Calculated properties

MACE-MPA-0 (machine-learned potential) predicts that Bh PtCo has a mean atomic volume of 14 Å³/atom. As measured, PtCo (P4/mmm) has a volume of 13.34 Å³/atom (diffraction).
PBE+U predicts that Gd5CuBi3 in P-62m has a formation energy from the elements of -0.7 eV/atom.
r2SCAN meta-GGA gives PtZnSi in F-43m a theoretical density of 9.773 g/cm³, a mean NN distance of 2.516 Å, a unit-cell parameter a of 5.810 Å and a mean bond length between the Zn site and its 4 nearest neighbours of 2.516 Å.
DFT (PBE) gives TaNb3O8 in Cmmm (+2% biaxial strain in the (001) plane, other dimensions held) (remark: doubtful) a strain energy of 15.54 meV per atom.
WC predicts that ZnCo in P-6m2, hexagonal (+2.25% biaxial strain in the (0001) plane, other dimensions held) has a DOS near E_F (about ±0.2 eV) of 1.151 states/eV per atom, an average electron speed at the Fermi level of 2.552 10⁵ m/s, a spin polarisation in the vicinity of the Fermi level of -63.76 % and a highest spin magnetic moment among all atomic sites of 1.377 Bohr magnetons.
DFT (PBEsol) gives Co4GeSi in P-6m2 (at 2.5 GPa) a unit-cell parameter a of 3.886 Å, a lattice parameter c of 4.863 Å, a theoretical density of 8.784 g/cm³, a mean NN distance of 2.292 Å and a Co-site bond distance averaged over the first neighbor shell of 2.483 Å.
EAM (force field) gives Cu5Ni4Co in P-6m2, hexagonal a mean atomic volume of 12 Å³/atom.
r2SCAN meta-GGA predicts that Ru5Nb3MoTi in Pm, monoclinic (+2% uniaxial strain along [100]) has a DOS near E_F (about ±0.2 eV) of 0.662 states/eV per atom.
AM05 gives VNbO4 in P21 (spins alternating (001) planes) (remark: doubtful) a DOS near E_F (about ±0.4 eV) of 0.614 states/eV per atom, a highest spin magnetic moment among all atomic sites of 1.254 Bohr magnetons and a ΔE with respect to the FM-initialized state of 117.0 meV per V atom.
PET-OMAD-S+D3(BJ) (machine-learned potential) predicts that BiSb3Se4Te2 in R3m has a formation energy from the elements of -0.2 eV/atom.
HSE06@PBE predicts that cesium hexabromoplatinate(IV) (Cs2PtBr6) in Fm-3m, cubic (on the lattice of Cs2PtI6) has a calculated lowest direct bandgap of 2.735 eV.
DFT (PBEsol) gives VTiGe4 in F222, orthorhombic (-1.6% biaxial strain in the (001) plane) a mean atomic volume of 15 Å³/atom.